First-principles data

SnPbCdZnRb4 in Cm
functional: r²SCAN
atomic volume: 41 Å³/atom

CsLiCuAgBr4 in C2
functional: HSE
remark: doubtful: two programs disagree under PBEsol
atomic volume: 34 Å³/atom

Al4Ni2NbTa in Cm
functional: GGA-PBEsol
atomic volume: 14 Å³/atom

ZrAg3KSe3S in R3m
functional: GGA-PBEsol
atomic volume: 28 Å³/atom

SnGa6 in P4/nbm
functional: r²SCAN
atomic volume: 20 Å³/atom

PuSb in Fm-3m
functional: PET-OMat-S (machine-learned potential)
atomic volume: 31 Å³/atom
measured: volume 30.39 Å³/atom (diffraction)

CuGaTeS in Cc
functional: MACE-MPA-0+D3(BJ) (machine-learned potential)
atomic volume: 22 Å³/atom

Ga2ZnAu2La in P-3m1
functional: r²SCAN
atomic volume: 20 Å³/atom